Within HSE06, FeBr2 (iron(II) bromide) (space group P-3m1, no. 164) is found to have a formation energy from the elements of -1.02 eV/atom. As measured, it has a formation enthalpy of -60.02 kcal/mol (298 K). UB2 (uranium diboride) (space group P6/mmm, no. 191) was studied in vdW-DF2, where its spin magnetic moment of U equals 0.92 Bohr magnetons. Cd4P2I3 (space group Pbca, no. 61) was studied in r2SCANh, where its theoretical minimum direct band gap equals 2.47 eV. Within PBE+D3, LaAu2Ge2 (space group I4/mmm, no. 139) is found to have a compressional wave velocity v_p of 3.72 km/s, a transverse sound velocity of 1.88 km/s and a Debye temperature of 228 K. Within RPBE, MnNi (space group P4/mmm) (remark: in its own antiferromagnetic order) is found to have a net magnetization of 0.00 μB per atom. Cr23C6 (space group Fm-3m, no. 225) was studied in r2SCAN0, where its net magnetization equals 0.14 μB per atom. Within rev-vdW-DF2, RbCaF3 (rubidium calcium fluoride) (space group Pm-3m, no. 221) is found to have a G_iso of 28.8 GPa, an isotropic Young's modulus of 73.0 GPa, a ν_iso of 0.268, an elastic stiffness coefficient c11 of 114 GPa, an elastic stiffness coefficient c12 of 21.4 GPa and an elastic stiffness coefficient c13 of 21.4 GPa. Experiment gives RbCaF3 (Pm-3m) a shear modulus of 27.28 GPa (cubic perovskite, 298 K, Hill average of measured single-crystal elastic constants, ultrasonic pulse) and a Poisson's ratio of 0.27 (cubic perovskite, 298 K, Hill average of measured single-crystal elastic constants, ultrasonic pulse). La2MgTiO6 (lanthanum magnesium titanate) (space group P21/c, no. 14) was studied in LDA, where its clamped-ion dielectric permittivity ε(∞) equals 5.28. Within PBEsol, CeVO4 (space group I41/amd) is found to have a bulk modulus of 122 GPa. Experiment gives it a bulk modulus of 125 GPa (zircon, powder, 300 K, high-pressure synchrotron XRD). Within PBE0, α-MnS (space group Fm-3m) (remark: in its own antiferromagnetic order) is found to have a net magnetization of 0.00 μB per atom. Within LAK, tetragonal tin monoxide is found to have an atomic volume of 20.7 Å³/atom. Measurements on it find a volume of 18.13 Å³/atom (296 K, diffraction). Within RPBE, Th3N4 (thorium(IV) nitride) (space group R-3m, no. 166) is found to have an atomic volume of 17.4 Å³/atom. Experimentally, it has a volume of 16.96 Å³/atom (diffraction). CsLiSO4 (cesium lithium sulfate) (space group Pnma, no. 62) was studied in rVV10, where its formation energy from the elements equals -1.99 eV/atom. Within vdW-DF-cx, rock-salt RbI (space group Fm-3m) is found to have an elastic stiffness coefficient c33 of 27.8 GPa, an elastic stiffness coefficient c44 of 2.5 GPa and an elastic stiffness coefficient c66 of 2.5 GPa. In the lab, it shows a C44 of 2.8 GPa (rock-salt). CuSe3Br (space group Pmna, no. 53) was studied in B3LYP, where its formation energy from the elements equals -0.22 eV/atom. magnesium aluminate spinel was studied in r2SCAN+D3, where its clamped-ion dielectric permittivity ε(∞) equals 2.90. When it is measured, the electronic permittivity is 3 (from n squared).